DFT results

1. PbFCl-type CaFCl, biaxially strained by +1.2% in the (100) plane: PBE lattice constant c 7.042 Å, density 2.913 g/cm^3, mean distance to the closest neighbouring atom 2.566 Å, distance from fluorine to the closest atom in its first coordination shell 2.355 Å, longest F–neighbour distance in the first coordination sphere 2.393 Å, out-of-plane strain ε⊥ for the (100) orientation -0.837 %; vs observed: unstrained CaFCl (P4/nmm): a = 3.89, c = 6.81 Å (X-ray diffraction)
2. FePtNi (P3m1), -1% biaxial strain in the (0001) plane: PBEsol volume per atom 12.4 Å3/atom
3. SnSiC2 (P3m1): r2SCAN density 5.032 g/cm^3, mean distance to the closest neighbouring atom 1.937 Å, lattice parameter along the a axis 3.389 Å, lattice constant c 17.00 Å, average first-shell bond length around the Sn site 2.157 Å
4. GaAlO3 (Pm-3m), on the lattice of ScAlO3: LDA near-Fermi-level density of states (DOS, window half-width ≈ 0.2 eV) 0.384 states/eV per atom
5. Mg4SnZnO6 (P2/m), at 2 GPa: HSE06@PBE theoretical E_gap 1.47 eV
6. NaIO2F2 (Cmcm), -1.2% biaxial strain in the (010) plane: HSE06@PBE theoretical E_gap 5.62 eV
7. LiHN2O6 (R32): r2SCAN (remark: doubtful) near-Fermi-level density of states (DOS, window half-width ≈ 0.2 eV) 0.363 states/eV per atom
8. Cs4HfGeCl12 (R-3m): PBE average electron effective mass 1.38 mₑ
9. Mo3ReS8 (Imm2), -2.4% uniaxial strain along [100]: PBE+D3(BJ) lattice parameter along the a axis 3.058 Å, lattice parameter b 24.23 Å, lattice constant c 5.479 Å, density 5.975 g/cm^3, mean distance to the closest neighbouring atom 2.386 Å, distance from molybdenum to the closest atom in its first coordination shell 2.384 Å
10. In2PAs (P-4m2): PET-MAD-S 1.6 (machine-learned potential) incompressibility 60 GPa
11. Mn2HgCd (Fm-3m): PET-OMat-S (machine-learned potential) volume per atom 18.2 Å3/atom
12. BiCrO2F2 (C2/c): PBE+U lattice parameter along the a axis 12.24 Å, lattice parameter b 4.987 Å, lattice constant c 5.757 Å, conventional unit cell angle β 102.5 deg
13. Mo3S5Te, isolated sheet: PBE (remark: doubtful) E_vac − E_VBM 5.24 eV
14. SnGe3Se4 (Pm), -2% uniaxial strain along [100]: LDA theoretical smallest direct gap 0.617 eV
15. ScGa3B4O12 (R32): MACE-MPA-0 (machine-learned potential) lowest zone-center optical phonon frequency (negative if imaginary) 53.99 cm-1
16. cadmium metastannate (C2/m), biaxially strained by +0.8% in the (100) plane: PBEsol (remark: doubtful) hole effective mass (harmonic mean over directions) 3.383 mₑ
17. Cr6BC3 (Amm2): PBE lattice parameter along the a axis 6.929 Å, lattice parameter b 2.844 Å, lattice constant c 9.208 Å
18. KNaNiF5 (C2/m): PBE+U formation enthalpy -2.50 eV per atom
19. TiCoCu (Imma): r²SCAN+rVV10 near-Fermi-level density of states (DOS, window half-width ≈ 0.2 eV) 0.870 states/eV per atom
20. Mg2SnTe3 (Immm): PBEsol G_VRH 27.02 GPa, Young's modulus E in the Hill approximation 68.40 GPa, Poisson's ratio νH in the Hill approximation 0.266, polycrystalline P-wave velocity 3.930 km s⁻¹, shear sound speed (polycrystalline) 2.220 km s⁻¹, Debye temperature from elastic wave velocities 242.8 K
21. HfPtSi2 (Pmmm): LDA near-Fermi-level density of states (DOS, window half-width ≈ 0.2 eV) 0.505 states/eV per atom, average band velocity magnitude at EF 5.664 10⁵ m/s
22. SrVAs2 (P21/c): PBEsol volume per atom 26.2 Å3/atom
23. scandium orthoniobate (P-4m2), at 5 GPa: GLLB-SC theoretical smallest direct gap 4.232 eV; vs observed: ScNbO4 (monoclinic wolframite-type, P2/c) at ambient pressure: band gap 4.8 eV (powder, UV-vis diffuse reflectance)
24. GaAlAsSb (R3m): PET-MAD-S 1.6 (machine-learned potential) formation enthalpy -0.38 eV per atom
25. Co3PtSi4 (R3): PBEsol volume per atom 11.5 Å3/atom
26. LuCu2InO4 (P-3m1): r²SCAN+D3(BJ) average electron effective mass 0.51 mₑ
27. Ag5CuSn2 (Pmm2): PET-MAD-S 1.6 (machine-learned potential) lowest zone-center optical phonon frequency (negative if imaginary) 47.13 cm-1
28. Mg2C2O3Se3 (C2): PBE formation enthalpy -0.96 eV per atom
29. In2GaAlO6 (R3): SevenNet-0 (machine-learned potential) elastic tensor component C44 62.32 GPa, Poisson's ratio νH in the Hill approximation 0.324, polycrystalline P-wave velocity 6.523 km s⁻¹, shear sound speed (polycrystalline) 3.329 km s⁻¹, Debye temperature from elastic wave velocities 495.7 K
30. MgAg2SiS4 (I-4): HSE06@PBE theoretical E_gap 2.96 eV
31. WSSe, isolated sheet, +1% equibiaxial in-plane strain: HSE06@PBE theoretical E_gap 2.18 eV
32. CuAu-type NiPt, opposite spins on successive (110) layers: RPBE magnetic moment per atom 0.00 μB/atom; vs observed: NiPt (disordered, Fm-3m): saturation moment per atom 0.25 μB (disordered, vibrating sample magnetometer)